V6O7F5 [Amm2], ordering with Amm2 symmetry, 60% of pairs unlike; PBEsol; volume 10 Å³/atom
PbZnSSe [P3m1], under uniaxial strain of -1.5% in the [1-100] direction; MACE-MPA-0+D3(BJ) (machine-learned potential); volume 25 Å³/atom
CaCuP [P63/mmc], +0.75% biaxial strain in the (0001) plane; r2SCAN; volume 19 Å³/atom
L21 MnNi2Sn; PBE; volume 14 Å³/atom; vs expt.: volume = 13.85 Å³/atom (diffraction)
rock-salt NaBr [Fm-3m], +1.2% biaxial strain in the (001) plane; r2SCAN+rVV10; volume 26 Å³/atom; vs expt.: unstrained NaBr (Fm-3m): volume = 26.64 Å³/atom (diffraction)
fct iron platinum, under 20 GPa pressure; MEAM (force field); volume 12 Å³/atom; vs expt.: FePt (P4/mmm) at ambient pressure: volume = 13.80 Å³/atom (diffraction)
Sc4AlInN6 [Pm]; PBEsol; volume 11 Å³/atom
Pb3Si5 [Pmm2], (001) plane strained biaxially by +2%; PET-OMat-S (machine-learned potential); volume 28 Å³/atom
B2 rubidium iodide; r2SCAN; volume 43 Å³/atom; vs expt.: RbI (Fm-3m): volume = 49.21 Å³/atom (diffraction)
LaMnO3 [Pm-3m], at 3 GPa; PBE; volume 12 Å³/atom; vs expt.: LaMnO3 (Pnma) at ambient pressure: volume = 12.12 Å³/atom (diffraction)
Sc2AsPO8 [I-4m2], +1.5% biaxial strain in the (001) plane; PET-OMat-S (machine-learned potential); volume 12 Å³/atom
Ni2CuInBi [P3m1]; SevenNet-0 (machine-learned potential); volume 17 Å³/atom
K2AgLuCl6 [Fm-3m], under 1 GPa pressure; r2SCAN; volume 28 Å³/atom
3R-MoTe2 [R3m]; optB88-vdW; volume 27 Å³/atom; vs expt.: MoTe2 (P63/mmc): volume = 24.96 Å³/atom (diffraction)
ordered Ge0.5Si0.5O2 [F-43m]; PBE (remark: doubtful); volume 20 Å³/atom
CaYVO4 [Cmcm]; PBE+U; volume 13 Å³/atom
C15 Au2Pb; PBEsol; volume 21 Å³/atom; vs expt.: volume = 20.75 Å³/atom (diffraction)
Ba3ZrTi2O9 [P4/mmm]; rigid-ion Morse (force field); volume 14 Å³/atom
SbB3N2P2 [Pm], under 20 GPa pressure; SevenNet-l3i5 (machine-learned potential); volume 10 Å³/atom
rutile HfO2 [P42/mnm]; LDA; volume 12 Å³/atom; vs expt.: HfO2 (P21/c): volume = 11.53 Å³/atom (diffraction)
VTaSi4 [C2/m]; PBEsol; volume 14 Å³/atom
KFe2As2 [I4/mmm]; PET-OMat-S (machine-learned potential); volume 20 Å³/atom
ordered PbGe0.5Sn0.5 [P3m1], under 2 GPa pressure; LDA; volume 33 Å³/atom
ordered Pd2Ge0.5Si0.5 [P-6m2], under 2.5 GPa pressure; PBEsol; volume 14 Å³/atom
InGaPAs [R3m]; GFN1-xTB (tight binding); volume 24 Å³/atom
aluminum(III) oxide (Al2O3) [R3m], (0001) plane strained biaxially by +0.75%; LDA; volume 9 Å³/atom; vs expt.: unstrained Al2O3 (R-3c): volume = 8.50 Å³/atom (diffraction)
nickel monoaluminide (NiAl) [R-3m], starting from the C2/m structure; PBEsol; volume 12 Å³/atom; vs expt.: NiAl (Pm-3m): volume = 11.96 Å³/atom (diffraction)
SnPbSi2Ge4 [Fmm2], (001) plane strained biaxially by -3%; PBEsol; volume 25 Å³/atom
Li2HfO3 [Immm]; MACE-MPA-0 (machine-learned potential); volume 10 Å³/atom
ordered Mg0.25Zn0.75O [P3m1]; PBE; volume 12 Å³/atom
PTaBr8 [P2/m]; r2SCAN+D3(BJ)-ATM; volume 29 Å³/atom
PtHg2 [P4/mmm]; PBEsol; volume 22 Å³/atom; vs expt.: volume = 21.33 Å³/atom (diffraction)